hexagonal Ca1 Pd5 (P6/mmm), biaxially strained by +1.6% in the (0001) plane, cell otherwise fixed / PBEsol (remark: without LO-TO splitting) / highest phonon wavenumber at q = 0 (without LO–TO splitting): 258 cm^-1
trigonal Bi2 Ni1 Zn1 (P-3m1) / MACE-MPA-0 (machine-learned potential) (remark: without LO-TO splitting) / highest phonon wavenumber at q = 0 (without LO–TO splitting): 161 cm^-1
rhombohedral ordered Mo0.25W0.75S2 (R3m), -2.25% equibiaxial strain in (0001) / PBE+D3(BJ) (remark: without LO-TO splitting) / highest phonon wavenumber at q = 0 (without LO–TO splitting): 454 cm^-1
calcite-type chromium borate / PET-OMat-S (machine-learned potential) (remark: without LO-TO splitting) / highest phonon wavenumber at q = 0 (without LO–TO splitting): 1221 cm^-1
CoNi2Sn6 (Immm) / PET-OMat-S (machine-learned potential) (remark: without LO-TO splitting) / highest phonon wavenumber at q = 0 (without LO–TO splitting): 183 cm^-1
trigonal C3 Cr2 Nb2 Si1 (P3m1) / PET-OMat-S (machine-learned potential) (remark: without LO-TO splitting) / highest phonon wavenumber at q = 0 (without LO–TO splitting): 656 cm^-1
tetragonal tin disulfide (P4_2/nmc) / r2SCAN+D3(BJ) (remark: without LO-TO splitting) / highest phonon wavenumber at q = 0 (without LO–TO splitting): 396 cm^-1 [measured: SnS2 (P-3m1): highest zone-centre phonon = 339 cm⁻¹ (single crystal, room-temperature far-infrared reflectivity)]
trigonal ordered ZnS0.5Se0.5 (P3m1), 1 GPa / PBE (remark: without LO-TO splitting) / highest phonon wavenumber at q = 0 (without LO–TO splitting): 321 cm^-1
tin monoxide, 2D sheet / LDA (remark: without LO-TO splitting) / highest phonon wavenumber at q = 0 (without LO–TO splitting): 586 cm^-1
PdIn (Pm-3m) / MACE-MPA-0 (machine-learned potential) (remark: without LO-TO splitting) / highest phonon wavenumber at q = 0 (without LO–TO splitting): 131 cm^-1
orthorhombic Hf2 N7 Ti5 (Immm) / GFN1-xTB (tight binding) (remark: without LO-TO splitting) / highest phonon wavenumber at q = 0 (without LO–TO splitting): 505 cm^-1
H2 O2 Zn1, 2D sheet, in-plane ε_xx = ε_yy = +1% / PBEsol (remark: without LO-TO splitting) / highest phonon wavenumber at q = 0 (without LO–TO splitting): 3778 cm^-1